First-principles data

## NbRu3O8 (space group #65), -2% biaxial strain parallel to (100)
PBE results
volume: 11 Å³/atom

## CaSrSn2O6 (space group P4/mmm), at 12 GPa
WC results
calculated smallest direct gap: 3.726 eV

## CuNdO2 (space group #141)
PBE results
formation energy: -2.0 eV/atom

## Al2ScInN4 (space group #10)
r2SCAN results
remark: doubtful
electron effective mass: 0.59 m_e

## Li2Sr6SbAsO12 (space group #148), -1.6% biaxial strain parallel to (11-20)
r2SCAN results
energy relative to the unstrained cell: 4.571 meV/atom
mean in-plane stress, positive in tension: -3.479 GPa

## aluminum diboride (space group #191), ε_biax = +2.25% in the (10-10) plane, all other strains zero
PET-OMAD-S (machine-learned potential) results
remark: without LO-TO splitting
highest zone-center phonon: 937 cm-1
measured: unstrained AlB2 (hexagonal AlB2-type, P6/mmm): highest zone-centre phonon = 980 cm⁻¹ (Raman scattering)

## Ba2ZrHfO6 (space group #123)
r2SCAN results
remark: doubtful: it includes the strain energy of another functional's geometry
formation energy: -3.7 eV/atom

## YLuTa2O8 (space group #3), ε_biax = +3% in the (001) plane, all other strains zero
PBEsol results
hole mass (harmonic mean over directions): 1.826 m_e
energy relative to the unstrained cell: 18.58 meV/atom
mean in-plane stress, positive in tension: 7.897 GPa

## Ca3AsBiO7 (space group #107)
PBE+D3(BJ) results
volume: 15 Å³/atom

## GaAlB2N4 (space group #156)
PBEsol results
hole mass (harmonic mean over directions): 0.814 m_e
shear modulus (Hill average): 139.8 GPa
Young's modulus (Hill average): 353.4 GPa
elastic constant C11: 417.1 GPa
elastic constant C12: 162.8 GPa

## Sb2O2Te (space group R3m)
HSE06@PBE results
calculated band gap: 0.6 eV

## Ba2SnRuO6 (space group #225)
optB86b-vdW results
density of states within about 0.2 eV of the Fermi level: 0.469 states/eV per atom
spin polarisation near the Fermi level: -89.01 %
largest spin moment on one atom: 1.421 μB